First-principles data

r2SCAN+rVV10 gives CoCaSr₂S₆ (space group P2₁/c) a volume of 21.8 Å³/atom. DFT (r2SCAN) gives RaSiCl₆ (space group R-3) a volume of 24.8 Å³/atom. DFT (r2SCAN) predicts that NiCu₂Co₂ (space group P-1) has a volume of 11.0 Å³/atom. PBE+U predicts that NiMnKF₆ (space group Imma) has a volume of 15.5 Å³/atom. DFT-PBEsol gives RhPbO₃ (space group P6₃/mmc) a volume of 13.1 Å³/atom. In experiments on C6H9N5Pd (P-1) at ambient pressure, the volume is 10.02 Å³/atom (150 K, diffraction). rVV10 gives C6H9N5Pd (space group P-1) (at 4 GPa) a volume of 8.5 Å³/atom. r2SCAN+rVV10 gives Fe₇Nb₆ mu phase a volume of 14.3 Å³/atom. r2SCAN+D3(BJ) gives SrVI4 (space group P2/m) a volume of 38.6 Å³/atom. MACE-MPA-0 (machine-learned potential) predicts that Ag₂CoY₃ (space group P4/mmm) has a volume of 22.6 Å³/atom. DFT (r2SCAN) gives Sn₃Zn₃Se₅Te (space group C2/m) a volume of 23.9 Å³/atom. PET-OMat-S (machine-learned potential) predicts that Ru₂ErGeC (space group Cmcm) has a volume of 15.6 Å³/atom. Experiment gives NbCo2 (Fd-3m) a volume of 12.95 Å³/atom (diffraction). DFT (r2SCAN) predicts that NbCo2 (space group P63/mmc) (remark: doubtful) has a volume of 13.1 Å³/atom. DFT (r2SCAN) predicts that Ni3Sn-type InTi₃ has a volume of 18.0 Å³/atom. PET-OMAD-S (machine-learned potential) predicts that AlAgGeSe₄ (space group I-4) has a volume of 24.3 Å³/atom. EAM (force field) predicts that Al₄CuCoTi₂ (space group R-3m) has a volume of 16.1 Å³/atom. DFT-PBEsol gives Ga6BAs7 (space group R3m) a volume of 21.4 Å³/atom. DFT (r2SCAN) gives BaMgIn3 (space group I-4m2) (-1.5% uniaxial strain along [100]) a volume of 29.2 Å³/atom. DFT-PBEsol gives Co₂SiGe (space group P2₁) a volume of 11.2 Å³/atom. When Bi (R-3m) is measured, the volume is 34.99 Å³/atom (4 K, diffraction). DFT-PBEsol gives Bi (space group Pnma) a volume of 33.2 Å³/atom. SOGGA11 predicts that Zn₃Ti₂Hf (space group P4/mmm) has a volume of 17.2 Å³/atom. DFT-PBEsol gives Rh₄AlHf₅ (space group P4/mmm) (P = 4.5 GPa) a volume of 16.7 Å³/atom. In the lab, unstrained TaO2 (I41/a) shows a volume of 11.31 Å³/atom (diffraction). DFT-PBEsol gives rutile TaO2 (space group P42/mnm) (+1.5% uniaxial strain along [100]) a volume of 11.7 Å³/atom. MACE-MPA-0 (machine-learned potential) predicts that AlGaSrSe₄ (space group P4/nbm) has a volume of 27.8 Å³/atom. As measured, C12H16Cl2CuN4O8 (P-1) has a volume of 9.97 Å³/atom (293 K, diffraction). rVV10 predicts that C12H16Cl2CuN4O8 (space group P-1) has a volume of 9.6 Å³/atom. MS-PBEl gives SnFe₅ (space group P-3m1) a volume of 12.9 Å³/atom. DFT-PBEsol predicts that Ga₅Sb₃S (space group P6₃/mcm) has a volume of 21.5 Å³/atom. PET-MAD-S 1.6 (machine-learned potential) gives InTl₅Au₆Ba₂ (space group Pm) a volume of 26.3 Å³/atom. As measured, V8O15 (P-1) has a volume of 9.90 Å³/atom (diffraction). SevenNet-l3i5 (machine-learned potential) gives Magnéli phase V₈O₁₅ a volume of 10.6 Å³/atom. PET-OMat-S (machine-learned potential) predicts that Zn4MnSe4Te (space group I-4) has a volume of 25.1 Å³/atom. DFT-PBEsol gives Ta₃As₂ (space group P4/m) a volume of 16.7 Å³/atom. r2SCAN+D3(BJ) gives C4Cl3CoO4Si (space group R3) a volume of 18.8 Å³/atom. In the lab, C5H3BrOS (P21/c) shows a volume of 13.64 Å³/atom (100 K, diffraction). SevenNet-l3i5+D3(BJ) (machine-learned potential) predicts that C₅H₃BrOS (space group P2₁/c) has a volume of 13.8 Å³/atom.